Simulation summary

Formula  Space group  Theory  Remark  Average volume per atom [Å³ per atom]  experiment
B2 PtMn  Pm-3m, #221  PET-OMat-S (machine-learned potential)  not the ground state  15.2  PtMn (P4/mmm): volume 14.66 Å³/atom (diffraction)